According to PET-OMat-S (machine-learned potential), hexagonal MoN (space group P63/mmc) (-0.8% biaxial strain in the (10-10) plane) has a mean atomic volume of 10 Å³/atom. When unstrained MoN (P63mc) is measured, the volume is 10.01 Å³/atom (diffraction).

At the DFT-PBE level, pyrochlore Gd2Sn2O7 shows a mean atomic volume of 13 Å³/atom.

At the CHGNet 0.3.0+D3(BJ) (machine-learned potential) level, monoclinic ZrMoO5 (space group Pm) (-1% biaxial strain in the (010) plane) shows a mean atomic volume of 14 Å³/atom.

According to MACE-MPA-0 (machine-learned potential), monoclinic HfTiIr2Si4 (space group Pm) (remark: doubtful: it relaxed to a cell whose proportions differ from the given one's by over 8%) has a mean atomic volume of 15 Å³/atom.

According to MACE-MPA-0 (machine-learned potential), cubic Li2TaNbO6 (space group Fm-3m) (at 5 GPa) has a mean atomic volume of 12 Å³/atom.

At the DFT (LDA) level, hexagonal Ga2TeSe (space group P-6m2) (at 4 GPa) shows a mean atomic volume of 24 Å³/atom.

At the DFT-PBEsol level, rhombohedral TaCr4C5 (space group R-3m) (no spin) shows a mean atomic volume of 9 Å³/atom.

At the PET-OMAD-S (machine-learned potential) level, B2 NiAl (space group Pm-3m) (-1% uniaxial strain along [111]) shows a mean atomic volume of 12 Å³/atom. As measured, unstrained NiAl (Pm-3m) has a volume of 11.96 Å³/atom (diffraction).

At the SevenNet-l3i5 (machine-learned potential) level, trigonal SiGe (space group P3m1) shows a mean atomic volume of 22 Å³/atom.

At the DFT-PBEsol level, Ba2LaTaO6 (space group P4/mmm) shows a mean atomic volume of 16 Å³/atom.

According to PET-OMat-S (machine-learned potential), monoclinic In3GaAs2Sb2 (space group Cm) has a mean atomic volume of 31 Å³/atom.

According to DFT-PBEsol, Sr2ZrTiO6 (space group P4/mmm) has a mean atomic volume of 13 Å³/atom.

At the GFN1-xTB (tight binding) level, trigonal InGaP2 (space group P3m1) (+1.6% biaxial strain in the (0001) plane) shows a mean atomic volume of 25 Å³/atom.

At the DFT-PBE level, tetragonal HfZrNbN3 (space group I4mm) shows a mean atomic volume of 12 Å³/atom.

At the r2SCAN+rVV10 level, trigonal Se (space group P3221) (+0.5% biaxial strain in the (0001) plane) shows a mean atomic volume of 27 Å³/atom. As measured, unstrained Se (P3121) has a volume of 26.10 Å³/atom (diffraction).

At the PBE+D3(BJ) level, AuSbSe2 (space group P4mm) shows a mean atomic volume of 24 Å³/atom.